With r2SCAN+D3(BJ), we obtain for Sn2Ta2SSe7 (P3m1) a formation energy of -0.7 eV/atom.
Calculations on tetragonal MoO<sub>8</sub>Pb<sub>2</sub>W (I-4, no. 82) (same cell size and shape as Ba<sub>2</sub>MoWO<sub>8</sub>) with HSE06 yield a calculated minimum direct band gap of 4.678 eV and an orientationally averaged effective hole mass (harmonic average) of 1.642 m_0.
Calculations on tetragonal Cr<sub>4</sub>Ta<sub>5</sub> (I4/mmm, no. 139) ((110) biaxial strain, ε = -2%) with SevenNet-l3i5 (machine-learned potential) yield a strain energy E<sub>s</sub> of 8.117 meV atom⁻¹ and an average in-plane stress (σ<sub>xx</sub> + σ<sub>yy</sub>)/2 (tensile > 0) of -4.452 GPa.
Calculations on trigonal Al<sub>2</sub>N<sub>2</sub>TaTi<sub>3</sub> (P-3m1, no. 164) (P-3m1 ordered phase, 17% dissimilar pairs) with PBEsol yield a calculated band-gap energy of 0.0 eV.
With r2SCAN, we obtain for rhombohedral GeSi<sub>5</sub>Sn<sub>4</sub> (R3m, no. 160) ((10-10) biaxial strain, ε = +0.5%) a density of electronic states g(E) within roughly 0.2 eV on either side of the Fermi level of 0.019 states/eV per atom, a strain energy E<sub>s</sub> of 0.528 meV atom⁻¹ and an average in-plane stress (σ<sub>xx</sub> + σ<sub>yy</sub>)/2 (tensile > 0) of 0.712 GPa.
With rev-vdW-DF2, we obtain for tetragonal AlNi<sub>5</sub>Se<sub>2</sub> (I4/mmm, no. 139) a lowest ω<sub>opt</sub>(Γ) (< 0 if imaginary) of 83.49 cm^-1, a reflectivity R(λ = 589 nm) of 62.41 %, an index of refraction at 589 nm of 2.440, a k at 589 nm of 3.759, an index of refraction at 193 nm of 1.634 and a k at 193 nm of 1.618.
With PBEsol, we obtain for trigonal CCo<sub>2</sub> (P-31m, no. 162) a cell volume per atom of 9 Å^3/atom. Experiment gives CCo2 (Pnnm) a volume of 9.38 Å³/atom (diffraction).
Calculations on Y6Ir3CoNi2Zn3 (Imm2) (-2.25% uniaxial strain along [001], other dimensions held) with PBEsol yield a density of electronic states g(E) within roughly 0.4 eV on either side of the Fermi level of 0.674 states/eV per atom, a strain energy E<sub>s</sub> of 5.671 meV atom⁻¹ and a uniaxial stress (tension positive) of -4.205 GPa.
With CHGNet 0.3.0+D3(BJ) (machine-learned potential), we obtain for hexagonal S<sub>2</sub>W (P-6m2, no. 187) (under 4.5 GPa) a cell volume per atom of 17 Å^3/atom. Measurements on S2W (R3m) at ambient pressure find a volume of 17.74 Å³/atom (diffraction).
Calculations on triclinic C<sub>12</sub>H<sub>8</sub>N<sub>2</sub>Te<sub>4</sub> (P-1, no. 2) with LDA yield a density of electronic states g(E) within roughly 0.4 eV on either side of the Fermi level of 0.098 states/eV per atom.
Calculations on trigonal CoNi<sub>9</sub>Pt<sub>2</sub> (P-3m1, no. 164) with HSE06 yield a calculated band-gap energy of 0.0 eV.
With r2SCAN, we obtain for orthorhombic AlCuNi (Imma, no. 74) (under 6 GPa) a distance from nickel to the furthest atom in its first coordination sphere of 2.386 angstrom and a dilatation ΔV/V of -3.296 %.
Calculations on InAs7O12 (P1) with PBEsol+D3 (remark: doubtful) yield an orientationally averaged effective hole mass (harmonic average) of 2.587 m_0.
With SCAN, we obtain for wurtzite GaP (P63mc) (+1.12% shear strain between [1-100] and [11-20]) an orientationally averaged effective hole mass (harmonic average) of 0.283 m_0, a strain energy E<sub>s</sub> of 0.433 meV atom⁻¹ and a shearing stress of 0.638 GPa. When unstrained GaP (F-43m) is measured, the hole mass is 0.6 m_e (single value).
Calculations on monoclinic C<sub>4</sub>SiTa<sub>2</sub>Zr<sub>4</sub> (C2/m, no. 12) with r2SCAN yield a cell parameter a of 5.862 angstrom, a b of 10.09 angstrom, a unit-cell parameter c of 5.858 angstrom, a mass density of 8.286 g/cm³, an average distance from each atom to its closest neighbor of 2.279 angstrom and a lattice angle β of the conventional cell of 111.7 °.
Calculations on trigonal Ga<sub>3</sub>InN<sub>3</sub>Sb (P3m1, no. 156) with PET-MAD-S 1.6 (machine-learned potential) (remark: without LO-TO splitting) yield a highest phonon wavenumber at q = 0 (without LO–TO splitting) of 676 cm^-1.